The (100) surface of SnSiO4 in Pmn21 (4.4 Å film) was studied in LDA, where its ionization potential equals 7.2 eV.
Within r²SCAN, the (0001) face of alpha-quartz SiO2 (film thickness 9.1 Å) is found to have an ionization potential of 8.7 eV. When SiO2 (amorphous) is measured, the ionisation energy is 9.4 eV.
Within PBE+D3(BJ), an atomically thin sheet of Bi2SSeTe in No. 160 (2 ML) (remark: doubtful) is found to have an ionization potential of 4.9 eV.
Within r²SCAN+rVV10, a sheet of 2H-SnS2 in P-3m1 (2 layers) is found to have an ionization potential of 7.1 eV. In experiments on SnS2 (P-3m1), the ionisation energy is 6.44 eV (single crystal, 300 K, slight surface contamination, possible band bending, XPS).
Within HSE06@PBE, the (110) face of c-BP (film thickness 20.9 Å) is found to have an ionization potential of 5.9 eV.
A neutral missing sulfur atom (site 1 of 6) in a sheet of As2S3 (20-atom host supercell) was studied in vdW-DF-cx, where its ionization potential equals 5.6 eV.
Within PBEsol, the (010) face of marcasite-type OsP2 (film thickness 11.8 Å) is found to have an ionization potential of 5.4 eV.
A film, in (001) orientation, of Ba2SnO4 (roughly 13 Å in thickness, outermost Ba sites occupied by Sr) was studied in r²SCAN, where its ionization potential equals 4.8 eV.
The (010) face of γ-CsPbI3 in No. 62 (film thickness 4.9 Å) was studied in PBE, where its ionization potential equals 6.0 eV. As measured, CsPbI3 (orthorhombic perovskite, Pnma) has an ionisation energy of 6.25 eV (film, UPS with fitted band onset).
Within PBE, the (11-20) face of Sn2CGe in No. 156 (film thickness 7.9 Å) is found to have an ionization potential of 4.4 eV.
Within revPBE, the (101) face of LaBiOSe2 in No. 129 (film thickness 7.9 Å) is found to have an ionization potential of 4.1 eV.
A film, in (110) orientation, of TiO2 (roughly 10 angstroms thick) was studied in PBE, where its ionization potential equals 7.4 eV.